PET-OMAD-S (machine-learned potential) predicts that HfTi3O8 in C2/m (+3% biaxial strain in the (100) plane) has a ΔE vs. the undeformed cell of 19.17 meV/atom and a half-trace of the in-plane stress tensor (compression negative) of 9.489 GPa.
DFT (PBEsol) predicts that Ca2OsGaO6 in Fm-3m (remark: not the ground state; without LO-TO splitting) has a highest phonon wavenumber at q = 0 (without LO–TO splitting) of 888 1/cm.
r²SCAN+D3(BJ)-ATM predicts that wurtzite zinc oxide in P63mc (-1.6% uniaxial strain parallel to [1-100]) (remark: without LO-TO splitting) has a highest phonon wavenumber at q = 0 (without LO–TO splitting) of 555 1/cm. Experiment gives unstrained ZnO (P63mc) a highest zone-centre phonon of 551.7 cm⁻¹ (single crystal, 10 K, inelastic neutron scattering).
DFT (PBE) gives Mg2ZnO3 in P-3m1 (+2.4% biaxial strain in (0001), no Poisson relaxation) a theoretical minimum direct band gap of 3.188 eV.